According to r²SCAN+U, Sr₂FeSbO₆ in C2/m has a density of 5.97 g/cm³ and an energy above competing phases of -41 meV/atom. According to DFT (PBE), MnO2 in P2/m (compare: structure) has a band gap in PBE of 0.37 eV. In the lab, MnO2 (β) shows a band gap of 0.26 eV (thermal gap from intrinsic conduction, intrinsic conductivity vs temperature). At the HSE06 hybrid DFT level, (HClO)(Cl₂O) in P2₁ shows a calculated band gap of 3.48 eV. According to r2SCAN meta-GGA, RbAuS₂ in Pmmm has a formation energy of -0.68 eV/atom. According to DFT (PBEsol), monoclinic Dy₂O₃ in C2/m (remark: 4f levels left out) has a calculated band gap of 3.98 eV. As measured, Dy2O3 (Ia-3) has a band gap of 4.9 eV (optical edge). At the r2SCAN meta-GGA level, NiMnVO₄ in Imma shows a magnetic moment of 0.57 μB/atom. According to r²SCAN+rVV10, potassium blue bronze (K₃Mo₁₀O₃₀) has a magnetic moment of 0.00 μB/atom. At the r²SCAN+D4 level, Si2H6ICl in Cm shows a volume of 18.2 Å³/atom.